Computed values

formula & symmetry & system & measured & functional & remark & result \\
\hline
Ge$_{3}$PbTe$_{4}$ & Cm & - & - & r²SCAN & - & m$_{h}$* (harmonic average over directions) 0.241 m0 \\
tetragonal NiZn(110) surface & - & 7.5-Å-thick slab & - & GGA-PBEsol & doubtful & work function φ 4.6 eV \\
Ni$_{4}$VZr(100) surface & C2/m & 3.9-Å-thick slab & - & DFT-LDA & - & work function φ 5.0 eV \\
cubic cadmium(II) fluoride(111) surface & - & 9.3-Å-thick slab & bulk CdF2 (Fm-3m): smallest direct gap 8.4 eV & GGA-PBEsol & - & computed E$_{g}$^dir 3.363 eV \\
MoSi$_{6}$Ti$_{2}$(001) surface & C222 & 19.4-Å-thick slab & - & GGA-PBEsol & - & work function φ 3.8 eV \\
CGe$_{3}$Si & R3m & substitutional Al on the Si site (site 1 of 2), site fraction 1/8 & - & vdW-DF-C09 & doubtful: it includes the strain energy of another functional's geometry & energy of substitution 0.4 eV \\
AlGaN$_{2}$(11$\bar{2}$0) surface & P3m1 & 6.3-Å-thick slab & - & r²SCAN & - & electron affinity χ 3.3 eV \\
LiZnP & F-43m & Ni substituting for Li, 1 in 16 & - & DFT-LDA & - & energy of substitution 1.9 eV \\
Y2ScInN4 & R-3m & (11-20) surface, 6.7 Å film & - & GGA-PBEsol & doubtful: it includes the strain energy of another functional's geometry & surface energy σ 2.2 J/m² \\
Mg$_{3}$P$_{2}$ (trimagnesium diphosphide) & P$\bar{3}$m1 & - & Mg3P2 (Ia-3): band gap 1.6 eV (approximate value) & HSE06@PBE & - & computed E$_{g}$^dir 2.607 eV \\
CdCl$_{4}$Fe & C2/m & two-dimensional structure, layer count 1 & - & rev-vdW-DF2 & - & cleaving energy 0.2 J/m² \\
hcp nickel(0001) surface & - & 10.0-Å-thick slab & Ni (Fm-3m): mean surface energy 2.28 J/m² & GGA-PBE & doubtful: it includes the strain energy of another functional's geometry & surface energy σ 1.8 J/m² \\
rock-salt LiCl & Fm-3m & Zn substituting for Li, 1 in 27 & - & r²SCAN & - & total magnetic moment per cell 1 μ_B; maximum atom-resolved spin moment 0.408 μ_B \\
Al$_{3}$In$_{3}$S$_{2}$Se$_{4}$ & - & two-dimensional structure & - & SCAN & doubtful & ionization potential 6.4 eV \\
BiSSbTe$_{2}$ & R3m & two-dimensional structure, 2-layer & - & HSE & doubtful & electron affinity χ 5.4 eV \\
nickeline (NiAs) & P63/mmc & (11-20) surface, 7.3 Å film & - & GGA-PBE & - & surface energy σ 0.9 J/m² \\
NdRh2Si2 & I4/mmm & (100) surface, 6.1 Å film & - & GGA-PBEsol & doubtful & DOS within ~0.2 eV of E$_{F}$ 0.613 states/eV per atom \\
GaN$_{2}$Sc(11$\bar{2}$0) surface & P3m1 & 10.1-Å-thick slab & - & HSE & - & electron affinity χ 2.0 eV \\
NbS$_{3}$SeW & Cm & - & - & r2SCAN+D3(BJ) & - & average volume per atom 19 Å³ per atom \\
2H-lead diiodide & - & two-dimensional structure, 3-layer & - & PBE+D3(BJ) & - & electron affinity χ 3.8 eV \\
SSeSn & Pmn2$_{1}$ & two-dimensional structure, 2-layer & - & PET-OMat-S+D3(BJ) (machine-learned potential) & - & cleaving energy 0.4 J/m² \\
La2S3 & Pnma & (010) surface, 8.2 Å film & - & revPBE+D3 & doubtful: it includes the strain energy of another functional's geometry & surface energy σ 1.1 J/m² \\
Hf$_{2}$S$_{6}$Ti & C2/m & two-dimensional structure, layer count 1 & - & GGA-PBE & - & electron affinity χ 5.7 eV \\
Mo$_{3}$N$_{4}$W & P$\bar{3}$m1 & neutral Mo vacancy defect (site 2 of 2), calculated in a cell of 32 atoms & - & GGA-PBE & - & average nearest-neighbor outward relaxation at the defect site 0.004 Å; largest host-atom relaxation distance 0.098 Å \\
BaO$_{6}$PbZr$_{2}$ & P4/mmm & - & - & revPBE & - & average volume per atom 15 Å³ per atom \\
TiSiO$_{4}$ (titanium orthosilicate) & Pmn2$_{1}$ & - & - & GGA-PBEsol & doubtful: it includes the strain energy of another functional's geometry & formation energy -2.9 eV atom⁻¹ \\
N$_{7}$Sc$_{4}$Y$_{3}$ & C2/m & substitutional Zr on the Sc site (site 1 of 2), site fraction 1/12 & - & GGA-PBEsol & - & a 10.88 Å; unit-cell edge length b 3.290 Å; c lattice constant 9.850 Å; average nearest-neighbor distance at the 6-coordinate dopant site 2.260 Å; lattice volume change on a per-atom basis -0.054 % \\
Ga$_{2}$SeTe & - & neutral Ga antisite on the Se site in a sheet, calculated in a cell of 36 atoms & - & GGA-PBE & - & total magnetic moment per cell 1 μ_B; maximum atom-resolved spin moment 0.105 μ_B \\
N$_{8}$Si$_{5}$Sn & Pm & substitutional Se on the N site (site 6 of 8), site fraction 1/16 & - & vdW-DF & - & total magnetic moment per cell 1 μ_B; maximum atom-resolved spin moment 0.352 μ_B \\
Mo$_{3}$Te$_{8}$Ti & Pm & substitutional Bi on the Te site (site 3 of 8), x_Bi = 6.25% & - & DFT-LDA & - & DOS within ~0.4 eV of E$_{F}$ 0.528 states/eV per atom \\
C$_{8}$Mo$_{3}$Si$_{5}$ & P3m1 & substitutional N on the C site (site 4 of 8), x_N = 12.5% & - & r²SCAN & - & DOS within ~0.4 eV of E$_{F}$ 0.397 states/eV per atom \\
InSb (indium(III) antimonide) & - & thin (10$\bar{1}$0)-oriented layer, ≈12 Å thick, Sb → As substitution at the outermost Sb sites & - & GGA-PBEsol & - & ionization potential 4.8 eV \\